Formula	Space group	System	Functional	Mean atomic volume [Å³/atom]	experiment
Al9Cu4Sc11	Cmmm	-	DFT-r2SCAN	18	-
GaLaTe2	R-3m	-	DFT-r2SCAN	35	-
Fe4TmSi2	Pnnm	no spin	DFT-r2SCAN	13	-
chalcopyrite ZnGeP2	I-42d	-	DFT-r2SCAN	20	volume 20.05 Å³/atom (diffraction)